Within r2SCAN+rVV10, PbSn₄Se₅ (110) (space group I4/mmm, no. 139) (d_slab = 12.0 Å) is found to have a computed band gap of 0.61 eV. Hf₃Se₅S (space group P31m, no. 157) was studied in PBE+D3(BJ), where its ΔH_f equals -1.39 eV/atom. A Ge atom occupying an In lattice site in rh-In₂O₃ (substituted fraction x = 1/12) was studied in PBE+D3(BJ) (remark: doubtful: it includes the strain energy of another functional's geometry), where its substitutional energy equals 0.84 eV. Within DFT-PBE, Ga₃Al₂InN₆ (space group P31m, no. 157) is found to have a m_e* of 0.21 m₀. Sc₃InN₄ (space group C2/m, no. 12) was studied in DFT-PBEsol, where its shortest nearest-neighbor distance equals 2.199 Å. SiGe₂N₄ (010) (space group P2₁/m, no. 11) (d_slab = 7.6 Å) was studied in HSE06@PBE, where its VBM depth below vacuum equals 6.72 eV. Sc₄InAl₂GaN₈ (space group P2/m, no. 10) was studied in DFT-PBEsol, where its mean separation ⟨d⟩ between aluminum and its 6 closest neighbors equals 2.122 Å and its mean separation ⟨d⟩ between gallium and its 6 closest neighbors equals 2.208 Å. A vanadium atom occupying a Hf lattice site (site 2 of 2) in Hf₃ZrO₈ (space group I-42m, no. 121) (substituted fraction x = 1/6) was studied in LAK, where its net magnetic moment of the simulation cell (spin only) equals 1 μ_B and its largest atomic spin magnetic moment equals 0.966 μ_B. Mg2Hg2ZnTe5 (space group Cm) was studied in PET-OMat-S (machine-learned potential), where its G_H equals 13.85 GPa, its isotropic Young's modulus in the Voigt–Reuss–Hill (VRH) scheme equals 36.70 GPa, its Poisson's ratio from the Hill-averaged bulk and shear moduli equals 0.325, its speed of sound (longitudinal, polycrystalline) equals 3.096 km/s, its transverse wave speed c_T in a polycrystalline solid equals 1.576 km/s and its Debye temperature Θ_D from the average sound velocity equals 161.8 K. Within DFT-PBEsol, a Zr atom occupying a La lattice site in La₂Zn₁₇ (space group R-3m, no. 166) (substituted fraction x = 1/4) is found to have a density of states within about 0.4 eV of the Fermi energy of 0.251 states/eV per atom. A neutral C-on-Si antisite (site 1 of 3) in SnSi₅C₆ (space group C2, no. 5) (supercell size: 36 atoms, reference: pure elements) was studied in DFT-r2SCAN, where its formation energy E_f equals 4.37 eV. An isolated sheet of CrBr₃ (space group R-3, no. 148) (2-layer-thick film) was studied in DFT-PBEsol, where its largest atomic spin magnetic moment equals 2.768 μ_B. Within DFT-PBE, Cu3AgSO (space group R3m) (remark: doubtful: the cell and its end members may not have kept one structure) is found to have an enthalpy of mixing ΔH_mix from the P-43m end members Ag₄SO and Cu₄SO of -25.45 meV atom⁻¹. A C atom occupying a N lattice site (site 2 of 8) in Ga₇AlN₈ (space group Cm, no. 8) (x_C = 6.25%) was studied in DFT-PBEsol, where its lattice parameter a equals 21.50 Å, its lattice constant b equals 3.173 Å, its cell parameter along the c axis equals 5.492 Å, its avg. dopant–NN distance (4 neighbors) equals 1.959 Å and its relative change in mean atomic volume equals 0.651 %. Within vdW-DF-C09, Nb₂CN (11-20) (space group P3m1, no. 156) (d_slab = 5.0 Å) (remark: doubtful: it includes the strain energy of another functional's geometry) is found to have a specific surface energy of 1.78 J/m2. Within DFT-PBEsol, GaAlP₂ (100) (space group P-4m2, no. 115) (d_slab = 5.8 Å) is found to have a VBM depth below vacuum of 5.53 eV. An Ag atom occupying a Cu lattice site in CuO (space group P4₂/mmc, no. 131) (x_Ag = 12.5%) was studied in DFT (LDA) (remark: doubtful: the average over energy may be far from the value at the Fermi level itself, and can even change the other way), where its density of states within about 0.4 eV of the Fermi energy equals 0.559 states/eV per atom. A Br atom occupying a S lattice site in Cs₂CrS₂ (space group Ibam, no. 72) (x_Br = 25%) was studied in DFT-PBEsol, where its lattice parameter a equals 7.292 Å, its lattice constant b equals 13.79 Å, its cell parameter along the c axis equals 6.736 Å, its avg. dopant–NN distance (2 neighbors) equals 3.131 Å and its relative change in mean atomic volume equals 8.321 %. Within DFT-PBE, an As atom occupying a Pb lattice site (next to 1 C) in a sheet of Pb₃Si₂C₃ (x_As = 8.33%) (remark: doubtful) is found to have an electron work function of 4.01 eV. Li₃As (110) (space group Fm-3m, no. 225) (d_slab = 15.2 Å) was studied in HSE03, where its VBM depth below vacuum equals 4.27 eV. TaNbC₂ (space group C2/m, no. 12) was studied in PET-OMat-S (machine-learned potential) (remark: without LO-TO splitting), where its top zone-centre optical mode equals 655 1/cm. Within DFT-PBEsol, a neutral Li interstitial in HfZrTiGeO8 (space group I-4) (24-atom cell) (remark: doubtful) is found to have a computed largest energy gap near the Fermi level of 3.197 eV. Within DFT-r2SCAN, a neutral Sr vacancy in SrB6 (space group Pm-3m) (56-atom cell) is found to have a mean radial displacement of the defect's first coordination shell (positive outward) of -0.012 Å and a maximum atomic displacement in the host lattice of 0.013 Å. Within DFT-HSE06, MgZnO₂ (11-20) (space group R3m, no. 160) (d_slab = 9.7 Å) is found to have a VBM depth below vacuum of 6.61 eV. The (001) surface of Cs2AgF4 (space group I4/mmm) (14.8 Å film) was studied in DFT-r2SCAN, where its density of states within about 0.2 eV of the Fermi energy equals 0.461 states/eV per atom. Within SevenNet-l3i5+D3(BJ) (machine-learned potential), hexagonal-diamond Ge is found to have an atomic volume of 23.1 Å³ per atom. In the lab, Ge (Fd-3m) shows a volume of 22.63 Å³/atom (298 K, diffraction). Within DFT-PBEsol, a Pt atom occupying a Co lattice site (6-fold site) in Zr₄Co₇Si₆ (space group Im-3m, no. 229) (substituted fraction x = 1/14) is found to have a lattice parameter a of 7.689 Å, an avg. dopant–NN distance (6 neighbors) of 2.561 Å and a relative change in mean atomic volume of 1.252 %. Within r2SCAN+D3(BJ)-ATM, Sn₂SiGeO₈ (space group P1, no. 1) is found to have a ΔH_f of -1.91 eV/atom. Within MEAM (force field), CoNiAl₂ (space group P4/mmm, no. 123) (remark: doubtful: it relaxed to a cell whose proportions differ from the given one's by over 8%) is found to have an atomic volume of 11.8 Å³ per atom. Within DFT-PBE, the (100) surface of TaNbN2 (space group Amm2) (7.4 Å film) is found to have a computed band gap of 0.00 eV. An isolated sheet of CrAlO₂Cl₂ (space group Pmm2, no. 25) (1L) was studied in rev-vdW-DF2, where its net spin moment equals 0.50 μB per atom. Within HSE06@PBE, a neutral O vacancy defect (site 1 of 3) in PbGe₃O₈ (space group Immm, no. 71) (24-atom simulation cell) is found to have a computed largest energy gap near the Fermi level of 1.960 eV and a computed highest occupied to lowest unoccupied eigenvalue gap of 1.960 eV.